In2Si2O7 (C2/m): theory against experiment

Highest zone-center phonon (calculated without LO-TO splitting)
- measured: 1175 cm⁻¹ (infrared spectroscopy)
- calculated, r²SCANh: 1166 cm⁻¹
- calculated, PET-MAD-S 1.6 (machine-learned potential): 1123 cm⁻¹
- calculated, HSE06 hybrid DFT: 1156 cm⁻¹
- calculated, PET-OMat-S+D3(BJ) (machine-learned potential): 1129 cm⁻¹
- calculated, DFT (PBE): 1102 cm⁻¹
- calculated, r2SCAN meta-GGA: 1153 cm⁻¹
- calculated, SOGGA: 1132 cm⁻¹
- calculated, PBE0: 1156 cm⁻¹
- calculated, PET-OMAD-S (machine-learned potential): 1126 cm⁻¹
- calculated, vdW-DF-cx: 1083 cm⁻¹
- calculated, DFT (PBEsol): 1131 cm⁻¹

Density
- measured: 5112 kg/m³, or 5.112 g/cm³
- calculated, r²SCAN+rVV10: 5.05 g/cm³
- calculated, HSE06 hybrid DFT: 5.01 g/cm³
- calculated, DFT-LDA: 5.119 g/cm³
- calculated, B3LYP: 4.9 g/cm³
- calculated, r2SCAN meta-GGA: 5.01 g/cm³
- calculated, DFT (PBE): 4.835 g/cm³
- calculated, PBE0: 5.02 g/cm³
- calculated, DFT (PBEsol): 4.982 g/cm³
- calculated, r²SCANh: 5.05 g/cm³
- calculated, derived from the RPA on the volume (on r²SCAN's orbitals): 5.01 g/cm³

Volume
- measured: 11.89 Å³/atom (300 K, diffraction)
- calculated, r2SCAN meta-GGA: 11.99 Å³/atom
- calculated, DFT (PBE): 12.42 Å³/atom
- calculated, SOGGA: 12 Å³/atom
- calculated, r²SCAN+D4: 11.95 Å³/atom
- calculated, PET-OMat-S (machine-learned potential): 12.42 Å³/atom
- calculated, vdW-DF3-opt1: 12.03 Å³/atom
- calculated, SevenNet-l3i5+D3(BJ) (machine-learned potential): 12.21 Å³/atom
- calculated, PBEsol+D3(BJ): 11.97 Å³/atom
- calculated, PBE+D3(BJ): 12.29 Å³/atom
- calculated, PBE0: 11.97 Å³/atom
- calculated, HSE06 hybrid DFT: 11.98 Å³/atom
- calculated, DFT (PBEsol): 12.05 Å³/atom
- calculated, DFT-LDA: 11.74 Å³/atom
- calculated, vdW-DF2: 13.02 Å³/atom